Simulation summary

When matlockite-type PbIF is calculated with optB86b-vdW, the exfoliation energy is 18.7 meV/Å², the depth of a free layer's highest filled level below the vacuum's is 6.65 eV, the net moment of a free layer is 0 μB per nm², the calculated excess of a free layer's least direct gap over its band gap is 0.44 eV and the calculated excess of a free layer's band gap over the crystal's is 0.52 eV.
We ran DFT (r2SCAN) on CaLa2ZrO6 [R3] and found that its formation energy is -3.63 eV/atom.
We ran r²SCAN+rVV10 on Au2SbS2 [C2/m] and found that its magnetic moment is 0.00 μB/atom.
We ran DFT (r2SCAN) on TaNiIr [P21/m] and found that its calculated band gap is 0.00 eV.
When YTiB4 [Immm] is calculated with DFT (r2SCAN), the volume is 10.3 Å³/atom.
When CaTiN2 [R-3m] is calculated with DFT (r2SCAN), the formation energy is -1.60 eV/atom.
We ran DFT (r2SCAN) on Na2CuSiO4 [Pc] (remark: the magnetic order is undecided) and found that its largest atomic moment is 0.68 μB, its magnetisation is 0.12 T and its lead of parallel spins over the best other order is 1 meV per magnetic atom.
We ran DFT (PBE) on LiVF6 [Fm-3m] and found that its magnetic moment is 0.00 μB/atom.
When KIr2O6 [Fd-3m] is calculated with DFT (PBE), the magnetic moment is 0.12 μB/atom.
We ran DFT (r2SCAN) on Sc2OsC2 [Immm] and found that its magnetic moment is 0.00 μB/atom.
When VTcF6 [R-3] is calculated with HSE06+D3, the volume is 13.4 Å³/atom.
We ran DFT (PBE) on ThO2 [P4/nmm] and found that its volume is 14.1 Å³/atom. Experimentally, ThO2 (Fm-3m) has a volume of 14.63 Å³/atom (diffraction).